Compound  Space group  Case  Functional  Result  measured
EuCaMn4P4  P2/m, No. 10  -  MACE-MPA-0 (machine-learned potential)  formation enthalpy -0.71 eV atom⁻¹  -
Ni2Si  Pnma, No. 62  +2% uniaxial strain parallel to [100]  DFT (PBEsol)  unit-cell edge length a 5.004 Å; b lattice parameter 3.682 Å; unit-cell parameter c 6.967 Å; ρ_calc 7.526 g/cc; mean distance to the closest neighbouring atom 2.295 Å; d_min(Ni–first shell) 2.279 Å  Ni2Si (Pnma): a = 5.009 Å (powder, X-ray diffraction, on the paper's own axes); unstrained Ni2Si (Pnma): density = 7.2 g/cm³ (290 K)
rutile-type SiO2  -  -  DFT (LDA)  theoretical direct gap E_g,dir 5.390 eV  optical gap = 8.75 eV (single crystal, 290 K, optical absorption threshold)
Pd2SiGe  Pmc2_1, No. 26  -  SevenNet-0 (machine-learned potential)  formation enthalpy -0.51 eV atom⁻¹  -